Calculated properties

monoclinic Pr2Te4O11 [C2/c]; r2SCAN0 (remark: 4f levels left out); computed least direct gap 5.97 eV
orthorhombic Cu2ZnSiS4 [Pmn21]; PBE+D3; energy of formation -0.57 eV per atom
orthorhombic Tl2Cu2SnS4 [Ibam]; HSE06+D3; computed band gap 1.09 eV [observed: band gap 1.4 eV (powder)]
orthorhombic MoBr3 [Pmmn]; r2SCANh; volume 31.7 Å³ per atom [observed: volume 28.70 Å³/atom (298 K, diffraction)]
orthorhombic GeS; BLYP (remark: it relaxed far from the starting structure); computed least direct gap 1.98 eV [observed: smallest direct gap 1.6 eV (single crystal, room-temperature absorption)]
tolbachite (CuCl2); PBE0 (remark: in its own antiferromagnetic order); net moment 0.00 μB per atom
BaGd2ZnO5 [Pnma]; HSE06; computed least direct gap 4.60 eV
triclinic Ba2B10O17 [P-1]; vdW-DF2; volume 11.3 Å³ per atom [observed: volume 10.64 Å³/atom (296 K, diffraction)]
tetragonal SrFe2As2 [I4/mmm]; PBE+D3 (remark: without LO-TO splitting); top optical phonon 299 cm⁻¹ [observed: highest zone-centre phonon 264 cm⁻¹ (tetragonal ThCr2Si2 type, 300 K, polarized Raman scattering)]
chalcopyrite CdGeP2; HSE06; volume 22.5 Å³ per atom [observed: volume 22.15 Å³/atom (diffraction)]
orthorhombic Cs2AgF4 [Cmce]; PBEsol; energy of formation -2.10 eV per atom
tetragonal MnSn2 [I4/mcm]; r2SCAN; volume 21.6 Å³ per atom [observed: volume 19.94 Å³/atom (157 K, diffraction)]
alpha-quartz GeO2; HSE06; lattice constant a 5.067 Å; lattice constant c 5.699 Å [observed: a = 4.972, c = 5.648 Å (quartz type)]
layered perovskite Sr2RuO4; r2SCAN+rVV10; isotropic shear modulus 78.3 GPa; isotropic Young's modulus 200 GPa; isotropic Poisson's ratio 0.277; elastic constant C11 304 GPa; elastic constant C12 76.1 GPa; elastic constant C13 79.6 GPa [observed: shear modulus 66.79 GPa (single crystal, 295 K), C11 232 GPa (single crystal, 300 K, resonant ultrasound spectroscopy), C12 106 GPa (single crystal, 300 K, resonant ultrasound spectroscopy), C13 85 GPa (tetragonal layered perovskite, single crystal, 4 K, resonant ultrasound spectroscopy)]
double perovskite Sr2CaWO6 [P21/c]; r2SCAN; cohesive energy 6.13 eV per atom
NaLiHSiB3O8 [P21/c]; PBE0; lattice constant a 6.777 Å; lattice constant b 13.850 Å; lattice constant c 7.726 Å; cell angle β 124.39 degrees
Mn3Al2Si3O12 garnet; r2SCAN0; elastic constant C33 329 GPa; elastic constant C44 100 GPa; elastic constant C66 100 GPa [observed: C44 95 GPa (295 K, Brillouin scattering)]
monoclinic Pb3BiV3O12 [Cc]; BEEF-vdW; volume 17.8 Å³ per atom
Na2B8O13 [P21/c]; r2SCAN0; computed least direct gap 8.46 eV
monoclinic Bi2Hg3S2Cl8 [C2/m]; r2SCAN+rVV10; lattice constant a 13.009 Å; lattice constant b 7.415 Å; lattice constant c 9.272 Å; cell angle β 117.28 degrees [observed: a = 12.938, b = 7.383, c = 9.261 Å (on the paper's own axes)]
tetragonal LaCuOTe [P4/nmm]; r2SCAN+D4; computed band gap 1.47 eV [observed: band gap 2.3 eV (ZrCuSiAs type)]
monoclinic K2FeGe3Se8 [P21]; r2SCAN+rVV10; lattice constant a 7.405 Å; lattice constant b 12.256 Å; lattice constant c 17.564 Å; cell angle β 97.01 degrees
cubic Pd2MnSn [Fm-3m]; vdW-DF2; energy of formation -0.23 eV per atom
orthorhombic Mn3B4 [Immm]; PBE+D3; volume 7.8 Å³ per atom [observed: volume 8.24 Å³/atom (diffraction)]
tetragonal Sr2CuO2Cl2 [I4/mmm]; PBE+D3; volume 17.5 Å³ per atom [observed: volume 17.63 Å³/atom (diffraction)]
β-Ti3Au [Pm-3n]; LDA; lattice constant a 4.989 Å [observed: a = 5.094 Å (A15)]
tetragonal CuN3 [I41/a]; optB88-vdW; energy of formation 0.53 eV per atom [observed: formation enthalpy 281 kJ/mol]
CuAl2O4 [Fd-3m]; vdW-DF2; net moment 0.14 μB per atom
AlV4S8 [F-43m]; r2SCAN+rVV10; net moment 0.38 μB per atom
orthorhombic TlPbI3 [Cmcm]; HSE06; lattice constant a 4.677 Å; lattice constant b 15.458 Å; lattice constant c 11.900 Å [observed: a = 4.622, b = 14.871, c = 11.814 Å (295 K, powder X-ray diffraction, on the paper's own axes)]
xenotime HoPO4; r2SCAN+rVV10; elastic constant C33 398 GPa; elastic constant C44 83.1 GPa; elastic constant C66 18.8 GPa
KSb [P21/c], on the r2SCAN+rVV10 structure; HISS; computed band gap 1.38 eV [observed: band gap 0.9 eV]